First-principles data

Formula; Space group; System; Theory; Remark; Result; expt.
trigonal ordered MgS0.75Te0.25; #156; (11-20) slab, 4.2 Å film; PET-OMat-S (machine-learned potential); -; surface energy γ 0.32 J/m2; -
orthorhombic TiTaC2; #59; substitutional Hf impurity at the Ti site, 1 in 8; r²SCAN+SOC; -; average DOS within approximately ±0.4 eV of the Fermi level 0.283 states/eV per atom; -
cubic Mo6IrPt; #200; neutral Ir vacancy, 32-atom cell, from the pure elements; GGA-PBEsol; -; formation energy E_f 3.29 eV; -
monoclinic BiNbO4; #13; -; HSE06@PBE; -; calculated min. direct gap 3.770 eV; BiNbO4 (P-1): optical gap 3.36 eV (at an unstated temperature, by diffuse reflectance, on a polycrystal)
HfNb3S8; -; ultrathin sheet; GGA-PBE; -; Γ-point frequency of the computational cell's topmost phonon branch 372.5 cm⁻¹; -
CdI2-type SnSe2; -; ultrathin sheet, 1 layer; PBE+D3; -; electron affinity (EA) 5.47 eV; SnSe2 (P-3m1): electron affinity 5.18 eV (n-type)
zinc-blende AlP; F-43m; -; HSE06; -; "calculated largest Eg near the Fermi energy 2.332 eV; calculated electronic gap between occupied and empty levels 2.332 eV"; band gap 2.45 eV (300 K)
cotunnite (PbCl2); -; neutral Cl vacancy (3-fold site), 24-atom cell; PW91; -; calculated largest Eg near the Fermi energy 2.541 eV; undoped PbCl2 (orthorhombic, Pnma): band gap 4.86 eV (5 K, from n=1 and n=2 excitons, assumed hydrogenic, exciton series)
triclinic ordered Hf0.25Zr0.25Ti0.5N; #2; substitutional Mo impurity at the Ti site, 1 in 8; LDA; doubtful: it includes the strain energy of another functional's geometry; substitution energy E_sub 2.93 eV; -
rhombohedral ordered Sn0.25Si0.25Ge0.5; #160; (11-20) slab, 8.2 Å film, hydrogen-capped; WC; -; ionization potential 4.49 eV; -
ZnFeTe2; P-3m1; (11-20) surface, 10.4 Å film; GGA-PBEsol; doubtful; vacuum work function 4.48 eV; -
Ag2PAs2Br; Pmn21; (100) surface, 7.4 Å film; GGA-PBE; doubtful: the cells may differ in a second way, such as a distortion that only some of them made, so their differences needn't come from the stated change; surface energy γ -0.06 J/m2; -
tetragonal ordered In0.6Ga0.4; #139; (100) slab, 6.9 Å film; PET-OMat-S (machine-learned potential); -; surface energy γ 0.36 J/m2; -
tetragonal Ga2AlAsSb2; #119; (100) slab, 5.3 Å film; GGA-PBEsol; -; calculated bandgap energy 0.00 eV; -
monoclinic ordered Al0.625Ga0.375As0.5Sb0.5; #6; -; GGA-PBEsol; -; atomic volume 25.9 Å³/atom; -
FeB-type TiSi; Pnma; (001) surface, 5.0 Å film; PET-OMAD-S (machine-learned potential); -; surface energy γ 2.44 J/m2; -